Q: What does PBEsol give for tetragonal TiSi₂C₃ (I4̄m2)?
A: The V/N is 11.2 A^3/atom.

Task: estimate the PET-OMAD-S (machine-learned potential) result for tetragonal ditantalum silicide (I4/mcm) (P = 4 GPa).
Answer: V/N 15.5 A^3/atom

Q: What does PBEsol give for AlB2-type niobium diboride (P6/mmm) (P = 2 GPa)?
A: The V/N is 9.0 A^3/atom.

Task: estimate the SCAN result for tetragonal ordered ZnS₀.₅Te₀.₅ (P4̄m2).
Answer: V/N 23.6 A^3/atom

Q: What does r2SCAN give for hexagonal AuScGe (P6₃mc)?
A: The V/N is 18.7 A^3/atom.
Experimentally, AuScGe (P63mc) has a volume of 18.34 Å³/atom (diffraction).

Q: What does PBEsol give for tetragonal Al₃Ru₂ (I4/mmm)?
A: The V/N is 13.5 A^3/atom.

Task: estimate the PBEsol result for rhombohedral sodium azide.
Answer: V/N 14.6 A^3/atom

Task: estimate the SevenNet-0 (machine-learned potential) result for aluminium nitride.
Answer: V/N 10.6 A^3/atom
Experiment gives it a volume of 10.43 Å³/atom (diffraction).

Task: estimate the PBEsol result for δ-TiH2 (Fm-3m).
Answer: V/N 7.0 A^3/atom
Experiment gives it a volume of 7.25 Å³/atom (diffraction).

Task: estimate the PBEsol result for rhombohedral thallium bismuth disulfide (R3̄m).
Answer: V/N 26.1 A^3/atom
Measurements on TlBiS2 (R-3m) find a volume of 26.59 Å³/atom (295 K, diffraction).

Task: estimate the PET-OMat-S (machine-learned potential) result for cubic zirconium(II) chloride (Fm3̄m).
Answer: V/N 22.1 A^3/atom
When ZrCl2 (R3m) is measured, the volume is 21.33 Å³/atom (diffraction).

Task: estimate the r2SCAN result for AlNb₂C MAX phase (P6₃/mmc).
Answer: V/N 14.6 A^3/atom